First-principles data

As1 Bi1 O6 Rb2 (space group No. 225)
functional: DFT-r2SCAN
computed band gap: 0.00 eV

Bi2 Ge2 Se2 Te3 (space group No. 8)
functional: HSE06@PBE
remark: doubtful: the k-points may have missed a band edge, or a crossing of bands
computed band gap: 0.38 eV

C1 N1 Zr2 (space group No. 123), (110) facet, 9.2 Å thick layer
functional: DFT-r2SCAN
computed band gap: 0.00 eV

Mo1 O6 W1 (space group No. 6), ultrathin sheet, 2-layer
functional: HSE06@PBE
computed band gap: 2.23 eV

Ta2O5 (space group Cmmm), (100) surface, 7.7 Å film
functional: HSE06@PBE
computed band gap: 4.40 eV
measured: bulk Ta2O5 (phase not stated): band gap 3.9 eV

InTe (space group P-6m2)
functional: r²SCAN+D3(BJ)
computed band gap: 0.77 eV
measured: InTe (I4/mcm): band gap 0.22 eV (polycrystal, optical absorption)

Co1 H3 Zr1 (space group No. 63)
functional: r²SCAN+rVV10
computed band gap: 0.00 eV

As3 Ga4 In2 P3 (space group No. 8)
functional: HSE06@PBE
computed band gap: 1.32 eV